Li2H4TeO6 [C2/c] | HSE06 | calculated direct band gap: 5.15 eV
Ba7Fe8CrAs16O44 [Pm] | r²SCAN+U | shear modulus: 33 GPa | Young's modulus: 84 GPa
actinium rhodium silicide (AcRh2Si2) [No. 139], (1 0 2) surface plane | r²SCAN | E_vac − EF: 3.89 eV
intermetallic BaPdAl [No. 198], (1 1 1) surface plane | r²SCAN | surface energy σ: 0.78 J m⁻²
Ba2BiAlSeS4 [No. 62] | r²SCAN+rVV10 | theoretical density: 4.81 g/cm³ | ΔE vs. competing phases: -6 meV/atom | cohesive energy: 4.52 eV/atom
strontium zirconium titanium nitride (Sr2ZrTiN4) [No. 129] | r²SCAN | atomic volume: 15.7 A^3/atom
rhodium telluride (Rh2Te3) [No. 167], (01-12) surface plane, slab: large | RPBE | Cl adsorption energy (RPBE): -0.05 eV | F adsorption energy (RPBE): 0.64 eV | ΔE_Cl* − ΔE_F* (RPBE): -0.69 eV
BiSI [P-3m1], (0001) surface | r²SCAN+rVV10 | surface energy σ: 0.12 J m⁻²
SrNd2Ga2O7 [P21/c] | r²SCAN | theoretical density: 5.60 g/cm³ | ΔE vs. competing phases: 69 meV/atom
Li2GeO3 [C2/c] | GGA-PBEsol | formation energy from the elements: -2.04 eV/atom
zirconium tantalum nitride (ZrTa2N4) [No. 63] | r²SCAN | calculated Eg: 0.00 eV
Ba2CdMnO4 [P3121] | r²SCAN+U | theoretical density: 5.65 g/cm³ | ΔE vs. competing phases: 93 meV/atom
AgF3 [C2/c] | r²SCAN | shear modulus: 12 GPa | Young's modulus: 30 GPa
Sr12Ca4BiAs3Te10 [No. 160] | r²SCAN+rVV10 | theoretical density: 4.56 g/cm³ | ΔE vs. competing phases: 13 meV/atom | cohesive energy: 4.09 eV/atom
nickel aluminum silicide (Ni2AlSi) [No. 225], (1 1 0) surface plane, spin-paired calculation | r²SCAN | E_vac − EF: 4.81 eV
hafnium zirconium carbide (HfZrC) [No. 74] | r²SCAN | incompressibility: 142 GPa
Os2Ir5Al8 [Cmmm] | r²SCAN | theoretical density: 12.82 g/cm³ | ΔE vs. competing phases: 24 meV/atom | cohesive energy: 6.26 eV/atom | total density of states (TDOS) at EF: 0.09 per eV per atom
Ca4N2Se [No. 227] | r²SCAN+rVV10 | theoretical density: 2.86 g/cm³ | ΔE vs. competing phases: 88 meV/atom | cohesive energy: 4.33 eV/atom
BiSc4IrSb4I30 [No. 1] | r²SCAN+D3 | atomic volume: 40.1 A^3/atom
Ba2AlNbO6 [P63mc], (11-20) surface | r²SCAN (remark: may be polar) | surface energy σ: 2.08 J m⁻²
strontium bismuth telluride (Sr9Bi2Te6) [No. 162] | r²SCAN+rVV10 | atomic volume: 40.5 A^3/atom
CuSc7S6 [R-3] | r²SCAN | calculated Eg: 0.00 eV
vanadium rhenium nitride (VRe5N3) [No. 186] | r²SCAN | shear modulus: 232 GPa | Young's modulus: 585 GPa
radium tungsten sulfide (RaWS4) [No. 125] | r²SCAN | r2SCAN-calculated ε_inf: 4.01
Bi4Ta3IO16 [No. 1] | r²SCAN+rVV10 | incompressibility: 86 GPa
lithium lanthanum silver telluride (LiLa2AgTe4) [No. 81] | r²SCAN+rVV10 | incompressibility: 41 GPa
Rb2TiSi3O9 [No. 176] | HSE06 | atomic volume: 13.8 A^3/atom; vs lab value: volume 13.65 Å³/atom (diffraction)
palladium aluminum telluride (PdAlTe2) [No. 10] | r²SCAN+rVV10 | calculated Eg: 0.00 eV
Mo3B2 [P4/mbm] | RPBE | ΔE_C* − ΔE_O* (RPBE): 3.18 eV
intermetallic ScTc2 [No. 227] | r²SCAN | net spin moment: 0.00 Bohr magnetons per atom
cesium rubidium platinum telluride (Cs5RbPtTe2) [No. 38] | DD-r²SCANH with spin-orbit coupling | energy by which the lowest direct gap exceeds the band gap with the DD-r2SCANH functional: 0.09 eV
intermetallic ScPtGa2 [No. 63] | r²SCAN | net spin moment: 0.00 Bohr magnetons per atom